Volume: theory against experiment

### KAg(CN)2 (P-31c)
| source | value | notes |
|---|---|---|
| r2SCAN meta-GGA | 22.72 Å³/atom | calculated |
| HSE06 hybrid DFT | 24.25 Å³/atom | calculated |
| measured | 23.02 Å³/atom | diffraction |

### C2H14N2Nd2O16S4 (P21/c)
| source | value | notes |
|---|---|---|
| r2SCAN+rVV10 | 10.16 Å³/atom | calculated |
| measured | 10.31 Å³/atom | 293 K, diffraction |

### cubic LaCrO3
| source | value | notes |
|---|---|---|
| r2SCAN+U | 11.63 Å³/atom | calculated |
| measured | 11.86 Å³/atom | diffraction |

### C6H8Cl3NO (P21/c)
| source | value | notes |
|---|---|---|
| r2SCAN+rVV10 | 11.9 Å³/atom | calculated |
| measured | 12.38 Å³/atom | 299 K, diffraction |

### Zn3O(SO4)2 (P21/m)
| source | value | notes |
|---|---|---|
| r2SCAN meta-GGA | 12.33 Å³/atom | calculated |
| r2SCAN+rVV10 | 12.06 Å³/atom | calculated |
| measured | 12.29 Å³/atom | diffraction |

### C2H6ClN3OS (P21/c)
| source | value | notes |
|---|---|---|
| r2SCAN+rVV10 | 10.63 Å³/atom | calculated |
| measured | 10.94 Å³/atom | 120 K, diffraction |

### rhombohedral EuMo6S8
| source | value | notes |
|---|---|---|
| r2SCAN meta-GGA | 18.86 Å³/atom | calculated |
| DFT (PBE) | 18.82 Å³/atom | calculated |
| measured | 18.62 Å³/atom | 112 K, diffraction |

### Co(C6H6O2N4S)2(NO3)2 (P-1)
| source | value | notes |
|---|---|---|
| r2SCAN meta-GGA | 11.22 Å³/atom | calculated |
| r2SCAN+rVV10 | 10.54 Å³/atom | calculated |
| measured | 11.17 Å³/atom | 293 K, diffraction |